| compound | symmetry | system | method | remark | result | expt. |
|---|---|---|---|---|---|---|
| Zn4Nb | R-3m, No. 166 | - | HSE06 | - | volume per atom 15.7 A^3/atom | - |
| ordered AlTe0.5Se0.5 | P3m1, No. 156 | - | rev-vdW-DF2 | - | G_H 16.72 GPa; polycrystalline Young's modulus (Hill) 41.53 GPa; C11 78.17 GPa; C12 21.36 GPa; C13 9.97 GPa | - |
| Ge5Si4C | Imm2, No. 44 | at p = 5 GPa | r2SCAN | - | lattice parameter a 3.698 Å; b 3.743 Å; unit-cell parameter c 26.42 Å; mass per unit volume 4.428 g/cm³; average nearest-neighbour interatomic distance 2.251 Å; shortest Ge nearest-neighbour distance 2.148 Å | - |
| Ge7S6Te | R-3m, No. 166 | - | PBEsol | - | volume per atom 19.9 A^3/atom | - |
| bismuthyl iodide | - | atomically thin sheet, in-plane ε_xx = ε_yy = +2.25% | r2SCAN | - | electron affinity (EA) 5.06 eV | - |
| Ni6MnCo2 | C2/m, No. 12 | - | MS-B86bl | - | D(E) averaged from about 0.2 eV below to about 0.2 eV above E_F 0.752 states/eV per atom; spin polarization near the Fermi level -57.41 %; highest spin moment of any atom 3.407 μB | - |
| IrGe | P63/mmc | - | MACE-MPA-0 (machine-learned potential) | - | volume per atom 16.6 A^3/atom | IrGe (Pnma): volume 15.37 Å³/atom (diffraction) |
| TiCoIrCu | P4222 | on the lattice of TiCoIrAl | N12 | - | magnetization M 0.12 μB per atom | - |
| AlCs2H5 | P4/mmm, No. 123 | - | optB88-vdW | - | directionally averaged hole effective mass (harmonic mean) 0.963 m₀ | - |
| beta-manganese(IV) oxide | P42/mnm, No. 136 | - | PBEsol | - | lattice parameter a 4.376 Å; unit-cell parameter c 2.831 Å; mass per unit volume 5.325 g/cm³; average nearest-neighbour interatomic distance 1.867 Å | a = 4.38, c = 2.856 Å (rutile type (C4)), density 5.04 g/cm³ (polianite) |
| Ag7In | Fmmm | - | PBEsol | - | volume per atom 17.2 A^3/atom | - |
| B2 YZn | Pm-3m, No. 221 | - | PET-MAD-S 1.6 (machine-learned potential) | - | longitudinal sound velocity v_l (polycrystalline) 4.385 km s⁻¹; transverse elastic wave velocity in the polycrystal 2.439 km s⁻¹; Θ_D (elastic) 285.5 K | Debye temperature 307 K (from the elastic constants, on a single crystal) |
| NiCoZn2Cr2 | Amm2, No. 38 | - | r2SCAN | - | 589 nm reflectivity 63.77 %; index of refraction at 589 nm 3.790; optical constant k at λ = 589 nm 4.348; index of refraction at 193 nm 1.492; optical constant k at λ = 193 nm 2.161 | - |
| Ga2STe2 | Imm2, No. 44 | -0.75% biaxial strain parallel to (100) | PBEsol | - | effective mass of electrons 0.28 m₀ | - |
| Pd2RhNiMg4Sb4 | I222, No. 23 | - | HSE06 | doubtful: it includes the strain energy of another functional's geometry | E_form -0.62 eV/atom | - |
| IrRbSbO6 | P312, No. 149 | - | r2SCAN | - | E_form -1.27 eV/atom | - |
| Al3Cd2 | P-3m1, No. 164 | - | HSE06 | - | calculated E_g 0.00 eV | - |
| Mn3NP | Cmcm, No. 63 | - | PBEsol | - | longitudinal sound velocity v_l (polycrystalline) 7.612 km s⁻¹; transverse elastic wave velocity in the polycrystal 4.027 km s⁻¹; Θ_D (elastic) 623.1 K | - |
| orthorhombic copper metagermanate | - | - | PBEsol+SOC | - | magnetization M 0.19 μB per atom | - |
| M'-LuTaO4 | P2/c | +2% biaxial strain in the (100) plane | PBEsol | - | volume per atom 12.1 A^3/atom | unstrained LuTaO4 (P2/c): volume 11.92 Å³/atom (diffraction) |
| PbPdY2 | P21/m, No. 11 | - | v2-sregTM | - | D(E) averaged from about 0.2 eV below to about 0.2 eV above E_F 0.382 states/eV per atom | - |
| ordered Mg0.8Zn0.2Te | R-3m, No. 166 | - | r2SCAN | - | calculated direct band gap 0.689 eV | - |
| ordered Mg0.5Zn0.5Se | R3m, No. 160 | +1.6% biaxial strain parallel to (10-10) | GW (G0W0@PBEsol) | - | calculated E_g 2.52 eV | - |
| Hf3PN | Cmcm, No. 63 | - | SevenNet-l3i5 (machine-learned potential) | - | G_H 64.05 GPa; polycrystalline Young's modulus (Hill) 169.4 GPa; Hill-averaged Poisson ratio 0.322; longitudinal sound velocity v_l (polycrystalline) 4.423 km s⁻¹; transverse elastic wave velocity in the polycrystal 2.264 km s⁻¹; Θ_D (elastic) 303.3 K | - |
| HfBaAsPO8 | Cm, No. 8 | +0.8% biaxial strain parallel to (100) | HSE06 | - | calculated direct band gap 6.496 eV; E(ε) − E(0) 0.725 meV per atom; average in-plane stress (tensile positive) 1.182 GPa | - |
| γ-germanium(IV) nitride | - | -2.4% biaxial strain parallel to (110) | PBEsol | - | absorption edge at α = 10 μm⁻¹ 4.044 eV; 589 nm reflectivity 21.24 %; index of refraction at 589 nm 2.710; optical constant k at λ = 589 nm 0.005; index of refraction at 193 nm 3.335; optical constant k at λ = 193 nm 1.204 | unstrained Ge3N4 (Fd-3m): refractive index 2.4 (Brillouin scattering combined with laser ultrasonics) |
| Ga4Ir3Fe | Im-3m, No. 229 | - | r2SCAN | - | D(E) averaged from about 0.2 eV below to about 0.2 eV above E_F 0.180 states/eV per atom | - |
| Nb4TiC4 | I4/m, No. 87 | under uniaxial strain of +1% in the [110] direction | r2SCAN | - | D(E) averaged from about 0.2 eV below to about 0.2 eV above E_F 0.457 states/eV per atom; E(ε) − E(0) 1.467 meV per atom; longitudinal stress in uniaxial tension (+) or compression (−) 3.765 GPa | - |
| Fe5Pt4Mn | P4/mmm | - | HSE06 | - | E_form -0.40 eV/atom | - |
| In2Te3 | P3m1 | - | HSE03 | - | calculated E_g 0.00 eV | In2Te3 (α, F-43m): band gap 1.1 eV (298 K) |
| Co3PtNi4 | Cm | - | PET-OMat-S (machine-learned potential) | without LO-TO splitting | highest phonon wavenumber at q = 0 (without LO–TO splitting) 282 cm⁻¹ | - |
| MnTi4Se8 | C2/m, No. 12 | - | HSE06 | doubtful | calculated E_g 0.00 eV | - |